GGA-PBEsol gives MnNi3 in P-6m2 a mass per unit volume of 9.274 g/cm3, a mean nearest-neighbour (NN) spacing of 2.421 Å, an a of 2.447 Å, a unit-cell edge length c of 7.975 Å and a mean distance between the nickel site and the 12 closest atoms of 2.451 Å.
HSE06@PBE predicts that F2HIn in P4/mmm (-2.4% biaxial (001) strain at constant perpendicular cell length) has a theoretical band gap of 2.5 eV.
PBE+rVV10L gives cubic O3PbTi (initialized in Pm-3m symmetry) an energy per atom referenced to the P4mm structure of 22.89 meV per atom.
Tersoff (force field) predicts that zinc-blende GeSi (ε_[111] = +1%, uniaxial) (remark: without LO-TO splitting) has a highest phonon wavenumber at q = 0 (without LO–TO splitting) of 445 cm-1. When Si0.5Ge0.5 (diamond-type random alloy, Fd-3m) is measured, the highest zone-centre phonon is 490 cm⁻¹ (film, 300 K, Raman scattering).
r2SCAN meta-GGA predicts that AgAu2InSn2 in Immm (constrained to the InCuAu2Sn2 lattice) (remark: doubtful: it relaxed to a cell whose proportions differ from the given one's by over 8%) has a near-Fermi-level density of states (DOS, window half-width ≈ 0.2 eV) of 0.356 states/eV per atom.
MACE-MPA-0 (machine-learned potential) gives GaInPAs in R3m a formation enthalpy of -0.3 eV per atom.
vdW-DF-cx predicts that GeN2Zn in P3m1 has a formation enthalpy of -0.3 eV per atom.
SevenNet-l3i5 (machine-learned potential) gives CuO4PbSr in I4mm an atomic volume of 13 Å³ per atom.